Computed values

When the point defect Sb_i (q = 0) in In2PSb [P-4m2, no. 115] (calculated in a cell of 32 atoms) is calculated with r²SCAN, the largest local spin magnetic moment μ_spin is 0.123 μB.

We ran r2SCAN+rVV10 on the point defect B_Ge in GeC7 [P-43m, no. 215] (sublattice concentration 1/8) (remark: doubtful: it includes the strain energy of another functional's geometry) and found that its substitutional energy is -4.6 eV.

When the molybdenum(IV) oxide(001) surface [Fd-3m, no. 227] (film thickness 4.1 Å) is calculated with r2SCAN+rVV10, the calculated Eg is 0.0 eV.

We ran PBEsol on the (100) surface of YMnSi [P4/nmm] (7.7 Å film) and found that its work function φ is 3.5 eV.

We ran PET-OMat-S (machine-learned potential) on the (100) surface of ZrPtGe2 [Pmn21] (4.1 Å film) and found that its surface energy per unit area is 1.1 J m-2.

We ran PBE on the (11-20) surface of CoCu [P-6m2] (6.1 Å film) and found that its magnetization M is 0.8 μB/atom.

When the TaNb2N3(10-10) surface [R32, no. 155] (film thickness 4.4 Å) is calculated with PBEsol, the surface energy per unit area is 3.3 J m-2.

When Cu2As [P4/nmm, no. 129] is calculated with r2SCAN+rVV10, the calculated Eg is 0.0 eV.

We ran PBEsol on MnFeNiPt5 [Immm] and found that its average volume per atom is 14 Å³ per atom.

When Li4ZnCdCl8 [F-43m] is calculated with PBE+D3, the average volume per atom is 21 Å³ per atom.

We ran PBEsol+D3 on a 2D slab of BiSbSe2Te [R-3m, no. 166] (thickness of 3 layers) and found that its ionization potential is 5.3 eV.

When cadmium gallium oxide [R3m, no. 160] is calculated with GFN1-xTB (tight binding), the bulk modulus B0 is 51 GPa.

When YScInN3 [C2/m, no. 12] is calculated with PBEsol, the lowest zone-center optical phonon frequency (negative if imaginary) is 119.6 cm-1, the average electronic part of the relative permittivity is 9.494 and the directionally averaged long-wavelength refractive index is 3.081.

When Si2CN4 [Aea2, no. 41] is calculated with HSE06@PBE, the calculated direct band gap is 5.802 eV.

We ran PBEsol on the point defect V_O (q = 0) (site 2 of 8) in Si3GeO8 [P1, no. 1] (24-atom supercell, referenced to the pure elements) and found that its defect formation energy is 4.2 eV.

When the point defect Mg_Al (site 1 of 4) in GaAl2N3 [P3m1, no. 156] (25% Mg substitution) is calculated with B3LYP (remark: doubtful: the moment doesn't fit the electron count, so bands are partly filled on this k-mesh), the calculated max. energy gap near EF is 2.225 eV, the calculated E_gap (HOMO-LUMO) is 0.000 eV, the total spin magnetic moment of the cell is 0.840 μB and the largest local spin magnetic moment μ_spin is 0.584 μB. In experiments on GaAl2N3 (alloy, P63mc), the band gap is 4.87 eV (film, optical transmittance and reflectance).